Computed values

HSE06 gives Ag2CuVTe4 in P-42m a calculated band gap of 1.20 eV.

HSE06 gives Lu4In2O9 in Pmm2 a calculated band gap of 2.65 eV.

HSEsol gives orthorhombic CsLuSiS$_4$ in P2$_1$2$_1$2$_1$ a calculated band gap of 3.95 eV.

PBE0 gives LiBaCl3 in R-3c a calculated band gap of 7.13 eV.

r2SCAN gives orthorhombic Y$_9$Co$_2$Zn$_8$ in Cmmm a calculated band gap of 0.00 eV.

r2SCAN gives orthorhombic Re$_3$Be$_2$Si$_4$ in Immm a calculated band gap of 0.00 eV.

HSE06 predicts that orthorhombic Cs$_2$Ag$_2$HfTe$_4$ in C222 has a calculated band gap of 2.10 eV.

r2SCAN gives RbRaBr3 in Pnma a calculated band gap of 4.59 eV.

r2SCAN+rVV10 gives KLaS2 in P-3m1 a calculated band gap of 3.04 eV. In experiments on KLaS2 (R-3m), the band gap is 3.82 eV (doped, band edge in photoluminescence excitation).

HSE06 predicts that orthorhombic CsSe in Immm has a calculated band gap of 2.28 eV.

HSE06 gives rhombohedral Cs$_3$Ag$_3$Bi$_2$ in R$\bar{3}$m a calculated band gap of 1.59 eV.

HSE06 gives tetragonal ArTl$_2$SiF$_6$ in I4/mmm a calculated band gap of 5.49 eV.

r2SCANh predicts that tetragonal Ba$_2$CuOsO$_6$ in I4/mmm has a calculated band gap of 0.72 eV.

HSE06 gives K3AuSe2 in R-3c a calculated band gap of 3.01 eV.

r2SCANh gives orthorhombic Hf$_4$Sb$_2$O$_{13}$ in Ima2 a calculated band gap of 2.18 eV.

an optimally tuned hybrid predicts that chalcopyrite MgSiN$_2$ in I$\bar{4}$2d has a calculated band gap of 5.55 eV. When MgSiN2 (wurtzite-type superstructure, orthorhombic, Pna21) is measured, the band gap is 5.6 eV (powder, X-ray absorption and emission spectroscopy).

HSE06 gives rhombohedral Ca$_6$Sb$_3$As in R$\bar{3}$c a calculated band gap of 0.52 eV.

r2SCAN+U predicts that monoclinic Ni$_2$Mn$_3$O$_6$ in C2 has a calculated band gap of 1.21 eV.

HSE06 gives Mg2ZnWO6 in R3 a calculated band gap of 4.51 eV.

r2SCANh predicts that orthorhombic LuTaO$_4$ in P2$_1$2$_1$2 has a calculated band gap of 4.57 eV.

HSE06 gives monoclinic Na$_2$MgGeO$_4$ in Pc a calculated band gap of 5.16 eV.

PBE predicts that VMoB4 in R3m has a calculated band gap of 0.00 eV.

HSE06 predicts that SrNd2Se4 in I-42d (remark: 4f levels left out) has a calculated band gap of 2.51 eV.

HSE06 predicts that TlAu4I5 in P-421m has a calculated band gap of 1.74 eV.

HSE06 gives monoclinic Sr$_2$InTaO$_6$ in P2$_1$/m a calculated band gap of 5.16 eV. Measurements on Sr2InTaO6 (P21/c) find a band gap of 3.84 eV (powder, diffuse reflectance).

r2SCAN+rVV10 predicts that orthorhombic RbNaBe$_2$O$_3$ in Pna2$_1$ has a calculated band gap of 3.37 eV.

HSE06 predicts that orthorhombic CsCuZnSe$_2$ in Cccm has a calculated band gap of 2.49 eV.

HSE06 predicts that monoclinic HfSeBr$_2$ in C2/m has a calculated band gap of 2.19 eV.

r2SCAN+rVV10 predicts that Cs3I2Cl3 in P4/mmm has a calculated band gap of 2.43 eV.

GW (G0W0@r2SCAN) gives orthorhombic K$_5$NaP$_2$ in Pmmn a calculated band gap of 1.16 eV.

optB86b-vdW predicts that ErCl3 in C2/m (remark: 4f levels left out) has a calculated band gap of 4.64 eV.

r2SCAN gives hexagonal TaP in P$\bar{6}$m2 a calculated band gap of 0.00 eV. Measurements on TaP (I41md) find a band gap of 0 eV (metallic, no gap).